formula; space group; system; lab value; functional; remark; calculated energy band gap [eV]
WMoTe4; Pmma; -; -; optB88-vdW; -; 0.82
TiTaSe2Te2; Pm, #6; -; -; PBE; -; 0.00
AgCrSeTe; R3m; -1.5% biaxial strain in the (0001) plane; -; LDA; -; 0.00
NaLuTi2O6; Amm2; at 7.5 GPa; -; HSE06; -; 3.92
Ag-Pd-Au-Sn compound AgPd6AuSn4; P-3m1, #164; at a pressure of 1.5 GPa; -; LDA; -; 0.00
wurtzite zinc oxide; P6_3mc, #186; under uniaxial strain of +1% in the [0001] direction; unstrained ZnO (wurtzite, P63mc): band gap 3.2 eV; PBE0@PBE; -; 3.14
hafnium titanium oxide (Hf3TiO8); P-4m2, #115; -; -; HSE06; -; 3.79
Na6GeS; P-6m2, #187; at a pressure of 4 GPa; -; PBEsol; -; 0.00
B19 TiPt; Pmma, #51; same cell size and shape as MoPt; -; LDA; -; 0.00
indium gallium nitride (InGaN2); P-4m2, #115; [110]–[001] shear strain: +5.4%; In0.5Ga0.5N (alloy, wurtzite, P63mc): band gap 1.75 eV (film, 295 K, optical absorption); RPBE; doubtful: the gap is so narrow that the bands may be crossed or inverted; 0.13
Sn3S4Se2; Cm, #8; under biaxial strain of -2.25% in the (001) plane, other dimensions fixed; -; r2SCAN+D3(BJ); -; 1.19
Ga4Se3S; P3m1, #156; under biaxial strain of +2% in the (0001) plane, other dimensions fixed; -; r2SCAN+D3(BJ); -; 0.98
Fe-Co-Pt compound Fe2CoPt; Cmmm, #65; -; -; TPSS; -; 0.00
AgY3S3TeSe; P-6; -; -; rSCAN; -; 1.90
gold titanium molybdenum oxide (Au2TiMoO6); P4/mmm, #123; same cell size and shape as Ag2TiMoO6; -; PBEsol+U; -; 0.00
Ge2Sb2Se5; Cm, #8; -; -; mBJ; -; 0.16